DFT results

Ca3 Ne1 O4 Tl2 (space group P-3m1, No. 164)
functional: r2SCAN+rVV10
atomic volume: 18 Å3/atom

lithium copper oxide (LiCuO) (space group I4/mmm, No. 139)
functional: PBE
atomic volume: 12 Å3/atom
experiment: volume 11.50 Å³/atom (diffraction)

vanadium oxide (V2O5) (space group C2/m, No. 12)
functional: r2SCAN
atomic volume: 13 Å3/atom
experiment: V2O5 (Pmmn): volume 12.91 Å³/atom (diffraction)

lithium copper fluoride (LiCuF6) (space group R-3, No. 148)
functional: r2SCAN
atomic volume: 11 Å3/atom

sodium copper selenide (Na2Cu8Se5) (space group C2, No. 5)
functional: HSE06
atomic volume: 18 Å3/atom

Co1 H1 O2 (space group Pnnm, No. 58)
functional: r2SCAN
atomic volume: 8 Å3/atom
experiment: Co1 H1 O2 (P63/mmc): volume 7.77 Å³/atom (diffraction)

intermetallic Th7Ir3 (space group P6_3mc, No. 186)
functional: r2SCAN
atomic volume: 28 Å3/atom

O4 S1 Zn1 (space group I-42m, No. 121)
functional: r2SCAN+rVV10
atomic volume: 11 Å3/atom
experiment: O4 S1 Zn1 (Pnma): volume 11.55 Å³/atom (diffraction)